Simulation summary

paraelectric LiNbO3
functional: LDA
volume: 10.4 Å³/atom
observed: volume = 10.29 Å³/atom (diffraction)

Co1 Fe7 (space group #229)
functional: LDA
remark: doubtful
density of states within about 0.2 eV of the Fermi level: 1.033 states/eV per atom

Ba2 O6 Ta1 Ti1 (space group #123)
functional: PBEsol
energy of formation: -3.14 eV/atom

K1 O6 Ru2 Sc1 (space group #38)
functional: MACE-MPA-0 (machine-learned potential)
remark: without LO-TO splitting
top optical phonon: 682 cm-1

KSrCO3F (space group P-6m2)
functional: PBEsol
mean electron mass: 0.61 m_e

Cd3 H4 O5 (space group #164)
functional: LDA
remark: doubtful
hole mass (harmonic mean over directions): 0.964 m_e

cubic perovskite SrHfS3
functional: GW (G0W0 from PBE)
calculated smallest direct gap: 1.973 eV

AuBiP2O7 (space group C2)
functional: PBEsol
remark: doubtful
hole mass (harmonic mean over directions): 2.574 m_e

antiperovskite Sc3BPb
functional: PBEsol
lowest optical phonon at the zone centre (negative if imaginary): 109.9 cm⁻¹

Mo5 W3 (space group #10)
functional: PET-MAD-S 1.6 (machine-learned potential)
remark: without LO-TO splitting
top optical phonon: 225 cm-1

Al1 Ca2 O6 Ta1 (space group #123)
functional: PBE
remark: doubtful: it includes the strain energy of another functional's geometry
energy of formation: -2.97 eV/atom

As1 B1 (space group #194)
functional: optB88-vdW
volume: 18.8 Å³/atom
observed: As1 B1 (F-43m): volume = 13.63 Å³/atom (diffraction)